Sr2ZrSnO6 in P4/mcc | GGA-PBE | volume per atom: 13.9 Å³ per atom
nickel(III) phosphate in No. 152 | MACE-MPA-0 (machine-learned potential) | incompressibility: 26 GPa
Ti2V2Si3Ge in No. 6 | PET-MAD-S 1.6 (machine-learned potential) | Voigt–Reuss–Hill shear modulus: 87.55 GPa | modulus of elasticity (Hill average): 219.9 GPa | polycrystalline Poisson's ratio ν (Hill average): 0.256 | longitudinal sound speed in the polycrystalline material: 7.166 km/s | transverse wave speed c_T in a polycrystalline solid: 4.104 km/s | θ_D from elastic constants: 561.1 K
W3S5Se, two-dimensional crystal, uniaxial ε = +2.25% along the shortest lattice translation | PET-OMAD-S (machine-learned potential) | energy relative to the unstrained structure: 5.332 meV per atom | in-plane uniaxial stress (+ tensile, − compressive): 2.711 N/m
ScPb2BiO6 (scandium lead bismuth oxide) in No. 38 | MACE-MPA-0 (machine-learned potential) | heat of formation: -1.75 eV per atom
Ruddlesden-Popper Sr2MnO4 | GGA-PBEsol | volume per atom: 12.5 Å³ per atom [experimental value: volume 12.80 Å³/atom (diffraction)]
CdSn2CuO4 (cadmium tin copper oxide) in No. 44 | GGA-PBE | heat of formation: -0.91 eV per atom
hexagonal diamond silicon in No. 194, +1% [1-100] uniaxial strain | modified Tersoff (force field) | energy relative to the unstrained structure: 1.097 meV per atom | applied uniaxial stress (σ > 0 for tension): 1.746 GPa
Sc5InN6 in P2/m, +2.4% biaxial strain in the (001) plane | HSE06 | calculated band gap E_g: 1.46 eV
ZrC in P63/mmc, at 10 GPa | r²SCAN | lattice parameter a: 3.323 Å | lattice parameter c: 5.238 Å | D_calc: 6.846 g/cm3 | mean NN distance: 2.323 Å | minimum first-shell distance around Zr: 2.323 Å | maximum first-shell Zr–neighbour separation r_max: 2.323 Å [experimental value: ZrC (Fm-3m) at ambient pressure: density 6.44 g/cm³]
aragonite-type lanthanum borate, P = 6 GPa | SevenNet-0 (machine-learned potential) | lowest zone-centre optic mode frequency (negative when imaginary): 97.22 1/cm
Cd3S2Se in No. 8, -2.25% equibiaxial strain in (100) | GGA-PBEsol | volume per atom: 25.4 Å³ per atom